DFT (LDA) predicts that hexagonal GeSb2Te4 (R-3m) has an atomic volume of 29.8 Å³ per atom.
PET-OMAD-S (machine-learned potential) predicts that CdZn3S3Te (P3m1) has a C44 of 18.83 GPa, a polycrystalline Poisson's ratio ν (Hill average) of 0.326, a vL (polycrystal) of 4.393 km s⁻¹, a transverse wave speed cT in a polycrystalline solid of 2.230 km s⁻¹ and a θD from the mean sound velocity of 262.9 K.
DFT-PBEsol predicts that Li2TlPb (Fm-3m) has an incompressibility of 34 GPa.
GFN1-xTB (tight binding) gives B3P2As (Cmc21) a vL (polycrystal) of 9.450 km s⁻¹, a transverse wave speed cT in a polycrystalline solid of 5.962 km s⁻¹ and a θD from the mean sound velocity of 845.3 K.
MACE-MPA-0 (machine-learned potential) predicts that NbN (Fm-3m) (on the lattice of HfN) has an arithmetic mean of the Voigt and Reuss shear moduli of 54.54 GPa, an isotropic Young's modulus in the Voigt–Reuss–Hill (VRH) scheme of 151.6 GPa, a C11 of 437.9 GPa, a C12 of 123.3 GPa, a C44 of 21.71 GPa and a polycrystalline Poisson's ratio ν (Hill average) of 0.389. In experiments on unstrained NbN (Fm-3m), the shear modulus is 165 GPa (Voigt average of elastic constants measured by neutron scattering), the C11 is 608 GPa (295 K, neutron scattering), the C12 is 134 GPa (295 K, neutron scattering), the C44 is 117 GPa (295 K, neutron scattering) and the Poisson's ratio is 0.26 (sound velocity). In experiments on unstrained NbN (cubic, Fm-3m), the Young's modulus is 360 GPa (298 K).
GLLB-SC gives a free-standing 2D crystal of ZrSnN2Cl2 (biaxial in-plane strain ε = +2%) a theoretical energy band gap of 3.04 eV.
DFT-PBE gives Hg2STe (P3m1) (P = 1.5 GPa) an atomic volume of 30.8 Å³ per atom.
SevenNet-l3i5 (machine-learned potential) predicts that BaPI (Cc) has a formation energy per atom of -0.79 eV atom⁻¹.
GW (G0W0 from PBE) gives 1T-SnSe2 (P-3m1) (uniaxial strain ε = -1.5% along [0001]) a theoretical energy band gap of 0.60 eV. When unstrained SnSe2 (CdI2 type (C6), P-3m1) is measured, the band gap is 1.0 eV (indirect).
HSE06@PBE gives Zn3SeTe2 (P3m1) (+2% biaxial strain in the (0001) plane, other dimensions held) a theoretical energy band gap of 1.40 eV.
optB88-vdW predicts that a sheet of SnSSe (remark: doubtful) has a VBM depth below vacuum of 6.41 eV.
DFT-PBE gives InGaAlAs3 (P3m1) a formation energy per atom of -0.34 eV atom⁻¹.
DFT-PBE predicts that cubic InAs (F-43m) (uniaxial strain ε = -0.75% along [111]) has a strain energy per atom of 0.376 meV per atom and a tension-positive uniaxial stress of -0.565 GPa.
GFN1-xTB (tight binding) predicts that AlB5N6 (R32) (uniaxial strain ε = -0.8% along [11-20]) (remark: doubtful: it relaxed to a cell whose proportions differ from the given one's by over 8%) has an electron effective mass of 1.17 m₀.
PBE+D3(BJ) predicts that W2Se3S (Cm) (-1.5% biaxial strain in the (100) plane) has a maximum distance from Se to its first-shell neighbors of 2.533 Å and an εzz (z normal to the (100) plane) of 0.853 %.
HSE06@PBE gives Sr4ICl7 (Pm) (on the lattice of Ba4ICl7) a theoretical energy band gap of 5.68 eV.
GW (G0W0 from PBE) gives ScGaY2N4 (P-42m) a theoretical energy band gap of 1.26 eV.
RPBE gives TaSiC2 (P3m1) (P3m1 atomic arrangement with 12% mixed pairs) (remark: doubtful: it includes the strain energy of another functional's geometry) a formation energy per atom of -0.07 eV atom⁻¹.
MS2 gives NiAs-type NiTe (P63/mmc) a theoretical energy band gap of 0.00 eV.
DFT (LDA) gives HgGeSbBi (R3m) a density of states within about 0.2 eV of the Fermi energy of 0.402 states/eV per atom and a Fermi velocity averaged over the Fermi surface of 4.780 10⁵ m/s.
PET-OMat-S (machine-learned potential) predicts that In3As2Sb (P3m1) (uniaxial strain ε = -1.5% along [11-20]) has a strain energy per atom of 1.313 meV per atom and a tension-positive uniaxial stress of -0.856 GPa.
DFT (r2SCAN) gives Al2InN3 (P-3m1) a C33 of 568.5 GPa, a C44 of 145.4 GPa, a polycrystalline Poisson's ratio ν (Hill average) of 0.226, a vL (polycrystal) of 8.681 km s⁻¹, a transverse wave speed cT in a polycrystalline solid of 5.168 km s⁻¹ and a θD from the mean sound velocity of 799.0 K.
DFT-PBE gives NaGe (Fd-3m) a formation energy per atom of 0.04 eV atom⁻¹.
DFT-PBE gives NaO (P-62m) ((11-20) plane strained biaxially by -0.8%) (remark: without LO-TO splitting) a highest phonon wavenumber at q = 0 (without LO–TO splitting) of 834 cm⁻¹. Experiment gives unstrained NaO (P-62m) a highest zone-centre phonon of 793 cm⁻¹ (powder, Raman spectroscopy).
DFT-PBE gives La2O2Se (P-3m1) (+2% uniaxial strain along [0001]) a direction-averaged hole mass mh (harmonic mean) of 0.916 m₀.
DFT-PBEsol gives L12 MnPt3 (Pm-3m) a theoretical density of 18.31 g/cm^3, an average nearest-neighbor distance ⟨dNN⟩ of 2.738 Å, a unit-cell edge length a of 3.872 Å and a mean bond length between the Mn site and its 12 nearest neighbours of 2.738 Å. As measured, it has a = 3.9 Å (diffraction).
DFT-PBE predicts that CoNi2Si6 (I4/mmm) (under +2.25% shear between [001] and [100]) has an average nearest-neighbor distance ⟨dNN⟩ of 2.316 Å, a shortest center-to-vertex distance in the Co coordination polyhedron of 2.309 Å and a maximum distance from Co to its first-shell neighbors of 2.332 Å.
DFT-PBEsol predicts that a free-standing 2D crystal of WMoTe4 (uniaxial strain of -2% parallel to the shortest primitive vector) has a unit-cell edge length a of 3.354 Å, a b lattice parameter of 6.312 Å, an average nearest-neighbor distance ⟨dNN⟩ of 2.719 Å, a z_max − z_min of the atomic positions of 4.146 Å, a shortest center-to-vertex distance in the W coordination polyhedron of 2.682 Å and a maximum distance from W to its first-shell neighbors of 2.841 Å.
DFT-PBEsol gives Sc3Ti2N3O4 (I-4m2) a direction-averaged hole mass mh (harmonic mean) of 0.382 m₀.
GW (G0W0 from PBE) predicts that wurtzite ZnTe has a theoretical smallest valence-to-conduction band gap at the same k-point of 1.942 eV. In experiments on ZnTe (P63mc), the band gap is 2.3 eV (nanostructure, micro-photoluminescence of single nanowires at room temperature).
MACE-MPA-0 (machine-learned potential) predicts that Pd3Au3Sb2 (R-3m) has a frequency of the lowest Γ-point optical mode (negative values denote imaginary frequencies) of 30.11 cm⁻¹.
r²SCAN+D3(BJ) gives NbReS2Te2 (P-6m2) a density of states within about 0.2 eV of the Fermi energy of 0.934 states/eV per atom.